[vdW-DF-cx] La2Mn2O7 (Fd-3m): magnetic moment per atom = 0.5 μB/atom
[PBE+U] MgCo2Mn2O8 (Imm2): formation energy per atom = -1.8 eV atom⁻¹
[DFT (LDA)] Mg2ZnO3 (P3m1), (0001) in-plane biaxial strain of -0.8%: strain perpendicular to the (0001) plane = 1.043 %
[DFT-PBE] Mg3Hg3Se5S (Cm), (001) plane strained biaxially by +1.5%, remaining dimensions unchanged: mean nearest-neighbour distance = 2.602 Å, shortest Mg–neighbor distance in the first coordination shell = 2.493 Å, maximum first-shell Mg–neighbour separation r_max = 2.655 Å
[DFT (LDA)] simple cubic Bi (Pm-3m): elastic stiffness c44 = 5.80 GPa, Hill-averaged Poisson ratio = 0.345; vs lab value: Bi (α-As type, R-3m): Poisson's ratio = 0.33
[DFT-PBE] MgZn2O3 (P3m1): calculated electronic band gap = 1.2 eV; vs lab value: MgZn2O3 (alloy, P63mc): band gap = 3.99 eV (film, optical transmission)
[DFT-PBE] In2Ga2P3Sb (Pm): average distance from the P site to its 4 nearest neighbors = 2.509 Å
[DFT-PBEsol] CdSnO3 (C2/m) (remark: doubtful): calculated electronic band gap = 0.8 eV; vs lab value: CdSnO3 (perovskite): band gap = 3.0 eV